Q: What does DFT-PBEsol give for L12 Ga$_{3}$Sc (Pm$\bar{3}$m)?
A: The lattice constant a is 4.048 Å.
Experiment gives it a = 4.092 Å (cubic AuCu3-type, powder X-ray diffraction).

Q: What does PBEsol (partly with r2SCAN force constants) + T-matrix give for the Sn$_{As}$ defect in gallium arsenide GaAs (charge -1) (remark: not checked against measurements; the defect's scattering is probably a little low; a weak resonance can come from the cell's size)?
A: The resonant phonon-scattering frequency is 1.7 THz.

Q: What does transition-state theory on optB88-vdW//r2SCAN+rVV10 give for methanethiol adsorbed on amorphous SiO2 with 4.1 OH per nm² (1.45 nm² cell, gas at 10 Pa) (remark: not checked against measurements; one patch of a glass that a learned potential made; the slab has a lower form)?
A: The log10 of the equilibrium fractional coverage by the intact molecule, ignoring reactions (250 °C) is -4.5.

Q: What does CCSD(T)//ωB97X-D3(BJ) give for the gas-phase dissociative ionization e⁻ + GaMe2(NCO) → GaMe2 + NCO⁺ + 2 e⁻ (remark: not checked against measurements)?
A: The thermochemical threshold energy at 0 K is 16.46 eV.

Task: estimate the LAK on r2SCAN geometries result for heavily Al-doped 4H-SiC (P6_3mc) with 6.25% substitution on the Si sublattice (3.0×10²¹ cm⁻³) (periodic array of neutral dopants, site beside 4 C (hexagonal), at the undoped r2SCAN lattice, site symmetry 3m, no spin-orbit coupling) (remark: not checked against measurements; another form is close in energy, and other methods may prefer it).
Answer: number of free holes per dopant 1

Task: estimate the ωB97M-V//ωB97X-D3(BJ) result for COI$_{2}$⁻(g) → CI$_{2}$⁻(g) + O(g) (remark: not checked against measurements).
Answer: dissociation energy at 0 K 7.68 eV

Task: estimate the DFT-PBEsol result for 3-atom Rh cluster on clean W$_{2}$N(001) in the tetragonal β-Mo$_{2}$N structure type (lowest form found, including any reaction with the surface) (remark: the same calculation in r2SCAN+rVV10 missed its lab check; it reacts with the surface, and a lower structure may well be missing; the surface is metastable, as it has a lower form).
Answer: binding energy per atom against isolated adatoms (positive if bound) 0.08 eV, energy per atom relative to the bulk metal -0.20 eV and binding energy per atom against free atoms (positive if bound) 6.87 eV

Task: estimate the LAK on r2SCAN geometries result for a Ga atom (bonded to 4 O; 3.88 Å from the defect) at an O vacancy (charge +2; the missing O was bonded to 1 Ga and 3 Zn; nearest metals Ga at 2.5 Å, Zn at 2.6 Å, Zn at 2.7 Å, Zn at 2.8 Å and Ga at 3.6 Å) in amorphous Ga-Zn-O with Ga:Zn = 1:1 (remark: such values missed their lab check; a learned potential made the glass; includes a lasting rearrangement of the glass).
Answer: quadrupole coupling C_Q of ⁷¹Ga 19.2 MHz

Task: estimate the rev-vdW-DF2 result for decomposition of adsorbed CCC to adsorbed C2 and adsorbed atomic carbon on Al/Rh-terminated RhAl(110) (remark: this method missed its lab check).
Answer: activation barrier from the adsorbed reactant 1.44 eV

Q: What does transition-state theory on ωB97M-V//PBE0-D3(BJ) give for the gas-phase reaction TaMe5 + H2S → TaMe4(SH) + CH4 (remark: not checked against measurements; the barrier from the reactants' complex may be much higher)?
A: The log10 of the rate per molecule in s⁻¹ under 100 Pa of the co-reactant (200 °C) is -1.7, the log10 of the rate per molecule in s⁻¹ under 100 Pa of the co-reactant (300 °C) is -1.0 and the log10 of the rate per molecule in s⁻¹ under 100 Pa of the co-reactant (400 °C) is -0.6.

Task: estimate the transition-state theory on optB88-vdW//r2SCAN+rVV10 result for the reaction Hf(MeCp)2Me(OMe) → Hf(MeCp)2(OMe)* + Me* (Hf(MeCp)2Me(OMe) = methoxo(methyl)bis(methylcyclopentadienyl)hafnium) at a full inhibitor layer of pyridine (bound by pyridine → C5H4N* + ½ H2; 4.7 per nm²) on clean W(110) (1.48 nm² cell, gas at 10 Pa) (remark: not checked against measurements; from a constrained structure, not a true saddle; with estimated vibrations).
Answer: log10 of the rate constant of the reaction from the adsorbed state in s⁻¹ (250 °C) -35.5

Q: What does r2SCAN+rVV10//rev-vdW-DF2 give for TaCl$_{5}$* + SiCl$_{3}$* → TaCl$_{4}$* + SiCl$_{4}$* on TaSi$_{2}$(10$\bar{1}$2) (Si termination) (remark: this method puts whole depositions too far uphill)?
A: The reaction energy (each species adsorbed separately) is 0.57 eV.

Q: What does DFT-PBEsol give for Ca-substituted perovskite SrTiO$_{3}$ (2 Ca on Sr sites per 8 formula units) (one quasi-random cell, stress-free, space group Pmm2, pseudocubic axes a ≤ b ≤ c) (remark: the same calculation in r2SCAN+rVV10 missed its lab check; the perovskite cell's tilts and polarity may come from its cation order; the cell is polar, so this may be a frozen ferroelectric's response; omits the quantum motion that keeps real SrTiO3 non-polar)?
A: The soft-mode frequency along a is 51 cm-1, the soft-mode frequency along b is 64 cm-1, the soft-mode frequency along c is 63 cm-1, the soft-mode share of the ionic permittivity along a is 0.88, the soft-mode share of the ionic permittivity along b is 0.92 and the soft-mode share of the ionic permittivity along c is 0.49.

Task: estimate the BEEF-vdW on rev-vdW-DF2 geometries result for an ordered monolayer of the sulfonic acid C18H38O3S (R-SO3H → RSO3* + ½ H2, R = octadecyl) on clean Cu(100) (remark: not checked against measurements; a small difference, which magnifies errors).
Answer: reaction energy per added molecule (on going from 3.94 to 4.51 per nm², negative if favourable) -4.8 eV and reaction energy per added molecule (on going from 4.51 to 5.26 per nm², negative if favourable) 1.3 eV

Q: What does harmonic transition-state theory on RPBE//rev-vdW-DF2 give for cyclo[C(C(CH)(CH$_{3}$))CHCHC(CH$_{3}$)CHCH]* → cyclo[C(C(C)(CH$_{3}$))CHCHC(CH$_{3}$)CHCH]* + H* on Ru(0001)?
A: The log10 of the forward rate constant in s⁻¹ (200 °C) is 10.2, the log10 of the forward rate constant in s⁻¹ (300 °C) is 10.8, the log10 of the forward rate constant in s⁻¹ (400 °C) is 11.1 and the log10 of the backward rate constant in s⁻¹ (300 °C, per site at unit coverages) is 7.9.

Task: estimate the r2SCAN+rVV10 result for the reaction C=C + H2O → C(OH)-CH of one molecule with one C=C bond in hydrogenated amorphous carbon (a-C:H) with 36% H (modelled as C96H54) (at one 1.34 Å bond picked as typical, with the attacked C bonded to 1 H and 2 C, and the double bond's other C to 1 H and 2 C at angles of 119° and 121° to the bond, before the molecule comes) (remark: the glass is a bond-switching model).
Answer: Bader charge of the attacked C -0.23 e and Bader charge of the double bond's other C 0.11 e